GGA-PBEsol gives Ba2ZnSeO6 [Fm-3m, cubic] an average volume per atom of 12.6 Å3/atom.

DFT-LDA gives NiPt2 [Cmmm, orthorhombic] a N(E) within ~0.2 eV of E_F of 1.786 states/eV per atom, a spin polarization near E_F of -34.82 % and a maximum spin magnetic moment on a single atom of 0.601 μ_B.

vdW-DF2 predicts that HgPb3Se2Te2 [Cmmm] (-1.2% biaxial strain in the (010) plane) has a ⟨σ_∥⟩ (tension positive) of -1.205 GPa.

GGA-PBEsol predicts that GdPdSn [P-62m, hexagonal] has a frequency of the lowest Γ-point optical mode (negative values denote imaginary frequencies) of 87.91 cm^-1.

GGA-PBEsol gives ordered Ga0.5Al0.5P0.5As0.5 [P3m1, trigonal] (-1.5% biaxial strain in the (0001) plane) (remark: doubtful) a static ε_r of 12.3.

r2SCAN meta-GGA predicts that ordered MnS0.25Se0.5Te0.25 [Pmm2, orthorhombic] (at 2 GPa) has a magnetic moment of 2.50 μB per atom.

GGA-PBEsol predicts that Pd2SnS6 [C2/m, monoclinic] has a calculated lowest direct bandgap of 0.794 eV.

DFT-LDA predicts that Be3HgSe4 [P-43m, cubic] has a K_0 of 76 GPa.

r2SCAN meta-GGA gives Pt2PdFe3 [P3m1, trigonal] an elastic stiffness coefficient c13 of 139.2 GPa, an elastic stiffness coefficient c33 of 318.7 GPa, an elastic stiffness coefficient c44 of 37.76 GPa, a maximum spin magnetic moment on a single atom of 3.255 μ_B, a ν_VRH of 0.391 and a v_L (polycrystal) of 4.489 km s⁻¹.

PET-MAD-S 1.6 (machine-learned potential) gives Cu2GeSSe2 [Cmc21, orthorhombic] a frequency of the lowest Γ-point optical mode (negative values denote imaginary frequencies) of 52.00 cm^-1.

PET-OMat-S (machine-learned potential) predicts that ordered Ga0.375Al0.625As0.375Sb0.625 [R3m, rhombohedral] has an elastic stiffness coefficient c44 of 27.80 GPa, a ν_VRH of 0.250, a theoretical Vickers hardness (H_v, empirical model) of 4.679 GPa, a v_L (polycrystal) of 4.588 km s⁻¹, a S-wave velocity of the polycrystalline material of 2.648 km s⁻¹ and a Debye temperature from elastic constants of 289.4 K.

B3PW91 predicts that K2TeBrCl5 [I4mm, tetragonal] has a calculated lowest direct bandgap of 3.760 eV.

SOGGA gives C22H10Cl4N2 [P-1, triclinic] (at 2 GPa) a calculated energy band gap of 1.32 eV.

DFT-LDA predicts that CeAuGe [P63mc, hexagonal] (-2.4% biaxial strain in the (11-20) plane) has a magnetic moment of 0.32 μB per atom.

mTASK gives La2FeAlO6 [P4/mmm, tetragonal] a magnetic moment of 0.50 μB per atom.

r2SCAN meta-GGA gives ordered Rb0.5Cs0.5O3 [Cmmm, orthorhombic] an average volume per atom of 19.7 Å3/atom.

GW (G0W0 from HSE06) gives a nanosheet of ordered AlTe0.5Se0.5 a calculated energy band gap of 3.35 eV.

HSE06+BSE gives InAlCl6 [C2] (+0.5% uniaxial strain along [100]) an electron–hole binding energy of the lowest direct excitonic state of 1.295 eV, a lowest dipole-allowed exciton energy of 4.280 eV, a threshold energy for strong absorption (10 per micrometer) of 4.232 eV, a spectral reflectance at 589 nm of 10.07 % and a n(589 nm) of 1.930.

DFT-LDA predicts that Rb2InBr4Cl [I4mm, tetragonal] has a calculated energy band gap of 2.39 eV.

r2SCAN meta-GGA predicts that Au4InSn2Sb [I4/mmm, tetragonal] has an a of 5.696 Å, a cell length c of 11.35 Å, a mass per unit volume of 11.38 g/cc and a ⟨d_NN⟩ of 2.820 Å.

r2SCAN+D3(BJ) gives tetradymite-type Sb2SeTe2 [R-3m, rhombohedral] a calculated lowest direct bandgap of 0.154 eV. As measured, it has a band gap of 0.34 eV (296 K, optical transmission).

r2SCAN meta-GGA predicts that CoAs2O6 [P-31m, trigonal] has a K_0 of 173 GPa.

HSE06 hybrid DFT predicts that AgNi2IO6 [R3] (-1% biaxial strain in the (0001) plane) (remark: not the ground state) has an a of 5.208 Å, a cell length c of 14.67 Å, a mass per unit volume of 6.480 g/cc, a ⟨d_NN⟩ of 1.950 Å, a shortest bond length from Ni to its first coordination sphere of 1.999 Å and a largest Ni–ligand distance in the first coordination shell of 2.225 Å.

GGA-PBEsol predicts that Mg3Nb6O11 [P-3m1, trigonal] (-0.75% biaxial strain in the (0001) plane) has a calculated lowest direct bandgap of 0.665 eV.